At the PET-OMAD-S (machine-learned potential) level, V2ZrB6 (No. 166) shows a volume of 8.5 Å³/atom.
According to PBEsol+D3(BJ), hcp Zn (P63/mmc) (-1.2% biaxial strain in the (0001) plane) has a volume of 13.2 Å³/atom. In experiments on unstrained Zn (P63/mmc), the volume is 15.21 Å³/atom (diffraction).